First-principles data

formula; space group; case; functional; mean atomic volume [Å³/atom]; experimental value
YCoBN; P4/nmm, no. 129; -; vdW-DF-cx; 11.1; -
chalcopyrite ZnSnAs2; -; -; hybrid DFT (HSE06); 25.5; volume = 25.04 Å³/atom (diffraction)
Nb2C; P-3m1; +2.4% biaxial strain in the (10-10) plane; hybrid DFT (HSE06); 14.3; -
GeSn6C; P3m1, no. 156; (0001) biaxial strain, ε = +1.2%; DFT (PBEsol); 28.6; -
Ba2NH; P-3m1, no. 164; -; DFT (r2SCAN); 23.0; Ba2NH (R-3m): volume = 23.97 Å³/atom (293 K, diffraction)
SrAgSi3; I4mm, no. 107; (110) biaxial strain, ε = -1.2%; PET-MAD-S 1.6 (machine-learned potential); 19.5; -
CaAg2; Imma, no. 74; -; DFT-LDA; 21.5; volume = 23.05 Å³/atom (diffraction)
NbRhNi2; P4/mmm, no. 123; -; SevenNet-l3i5 (machine-learned potential); 13.5; -